{"compound": "BaSe3 (barium triselenide)", "space_group": "P-421m, tetragonal", "system": "uniaxially strained by -3% along [100]", "method": "LDA", "cell volume per atom [Å^3/atom]": 25.9, "experiment": "unstrained BaSe3 (P-421m): volume = 28.15 Å³/atom (diffraction)"}
{"compound": "AgAsO2", "space_group": "C2, monoclinic", "method": "PBEsol", "cell volume per atom [Å^3/atom]": 16.2}
{"compound": "Li2Al2SiGe3O12", "space_group": "P1, triclinic", "system": "uniaxially strained by +0.8% along [100]", "method": "PET-OMat-S (machine-learned potential)", "cell volume per atom [Å^3/atom]": 10.8}
{"compound": "cadmium mercury telluride (CdHg4Te5)", "space_group": "R3m, rhombohedral", "method": "PBE", "cell volume per atom [Å^3/atom]": 37.1}
{"compound": "Bi-Cu compound BiCu", "space_group": "P63/mmc, hexagonal", "method": "PBE", "cell volume per atom [Å^3/atom]": 22.0}
{"compound": "barium strontium zirconium oxide (BaSrZr2O6)", "space_group": "Pmm2, orthorhombic", "method": "PET-OMat-S (machine-learned potential)", "cell volume per atom [Å^3/atom]": 14.9}
{"compound": "Ge2Bi2Te5", "space_group": "R3m, rhombohedral", "method": "rev-vdW-DF2", "cell volume per atom [Å^3/atom]": 31.8}
{"compound": "BeZnSeTe", "space_group": "P3m1, trigonal", "system": "-1.5% biaxial strain parallel to (0001)", "method": "MACE-MPA-0 (machine-learned potential)", "cell volume per atom [Å^3/atom]": 22.8}
{"compound": "SnPbSeTe", "space_group": "Pm, monoclinic", "method": "rVV10", "cell volume per atom [Å^3/atom]": 32.6}
{"compound": "magnesium tantalum niobium oxide (MgTaNbO6)", "space_group": "P-421m, tetragonal", "system": "-1.5% biaxial strain parallel to (100)", "method": "PBEsol", "cell volume per atom [Å^3/atom]": 11.2}
{"compound": "Ta4Nb2N3", "space_group": "C2/m", "method": "PBE", "cell volume per atom [Å^3/atom]": 13.5}
{"compound": "sodium copper oxide (NaCuO)", "space_group": "I4/mmm, tetragonal", "method": "RPBE", "cell volume per atom [Å^3/atom]": 16.6, "experiment": "volume = 15.27 Å³/atom (diffraction)"}
{"compound": "Ta3VN4O4", "space_group": "Cm", "system": "-3% uniaxial strain along [010]", "method": "SevenNet-l3i5+D3(BJ) (machine-learned potential)", "cell volume per atom [Å^3/atom]": 13.1}
{"compound": "Au2ClI", "space_group": "R-3m", "method": "LDA", "cell volume per atom [Å^3/atom]": 22.3}
{"compound": "PHF2", "space_group": "P212121, orthorhombic", "system": "+2% biaxial strain parallel to (001)", "method": "rev-vdW-DF2", "cell volume per atom [Å^3/atom]": 13.9}
{"compound": "indium gallium nitride (InGaN2)", "space_group": "Cm, monoclinic", "system": "uniaxially strained by +0.5% along [001]", "method": "PBEsol", "cell volume per atom [Å^3/atom]": 13.4}
{"compound": "LaPd5", "space_group": "P6/mmm", "method": "RPBE", "cell volume per atom [Å^3/atom]": 19.3, "experiment": "volume = 17.97 Å³/atom (diffraction)"}
{"compound": "cadmium gallium oxide (Cd2Ga2O5)", "space_group": "P-3m1, trigonal", "method": "LDA", "cell volume per atom [Å^3/atom]": 11.2}
{"compound": "Zn2SSe", "space_group": "F-43m, cubic", "method": "PET-MAD-S 1.6 (machine-learned potential)", "cell volume per atom [Å^3/atom]": 21.1}
{"compound": "tantalum niobium antimonide (TaNbSb2)", "space_group": "Pc, monoclinic", "method": "PBEsol", "cell volume per atom [Å^3/atom]": 20.7}
{"compound": "BiAsO4 (bismuth arsenate)", "space_group": "I-4, tetragonal", "system": "pressure: 1 GPa", "method": "PBEsol", "remark": "doubtful", "cell volume per atom [Å^3/atom]": 20.6, "experiment": "BiAsO4 (P21/c) at ambient pressure: volume = 13.35 Å³/atom (diffraction)"}
{"compound": "hafnium titanium niobium nitride (HfTiNbN3)", "space_group": "I4mm, tetragonal", "system": "uniaxially strained by +1% along [110]", "method": "SevenNet-l3i5 (machine-learned potential)", "cell volume per atom [Å^3/atom]": 10.9}
{"compound": "Ta-W-Ag compound Ta3W4Ag", "space_group": "Pm, monoclinic", "system": "uniaxially strained by +1% along [010]", "method": "EAM (force field)", "cell volume per atom [Å^3/atom]": 17.1}
{"compound": "niobium molybdenum sulfide (NbMoS4)", "space_group": "P-6m2, hexagonal", "system": "uniaxially strained by +1% along [11-20]", "method": "PBE+D3(BJ)", "cell volume per atom [Å^3/atom]": 18.0}